Compound, Symmetry, Case, Theory, Remark, Result, observed
2H-tungsten diselenide, -, ε_biax = +1.6% in the (0001) plane, PBE+D3(BJ), without LO-TO splitting, ω_max(Γ) 301 1/cm, unstrained WSe2 (P63/mmc): highest zone-centre phonon 310 cm⁻¹ (resonant Raman scattering)
Al2B3N5, C2, -, PBEsol, -, calculated band-gap energy 3.16 eV, -
AgCuAl2S4, I-4, -, PET-MAD-S 1.6 (machine-learned potential), -, K0 74 GPa, -
zinc-blende copper(I) bromide, -, -, GW (G0W0@PBEsol), -, calculated min. direct gap 1.187 eV, optical gap 2.96 eV (Z1)
rutile tin dioxide, -, -, HSE06@PBE, -, calculated min. direct gap 3.005 eV, band gap 3.6 eV (n-type)
PtZnGe2, P-3m1, using the PtZnSn2 cell parameters, PBE, -, ⟨dNN⟩ 2.655 Å; ⟨d⟩ from the Ge site to its 6 NNs 2.876 Å, -
rutile-type zirconia, -, -, PBE, without LO-TO splitting, ω_max(Γ) 750 1/cm, "ZrO2 (monoclinic, P21/c): highest zone-centre phonon 757 cm⁻¹ (highest Raman-active mode, Raman spectroscopy)"
Y2Bi2PCl, P3m1, -, LDA, -, DOS within ~0.4 eV of EF 0.660 states/eV per atom, -
WGe, P2_13, -, PBE, -, volume 15.7 Å^3/atom, -
WGeO4, Cmmm, -, PBEsol, -, formation enthalpy -1.82 eV per atom, -
TiSi2C3, P6_3mc, -, GLLB-SC, -, conduction-band effective mass 0.88 mₑ, -
Ho2YMn2Si3, Cmcm, -, PBE, -, unit cell dimension a 4.138 Å; lattice parameter b 10.71 Å; c-axis lattice parameter 13.75 Å, -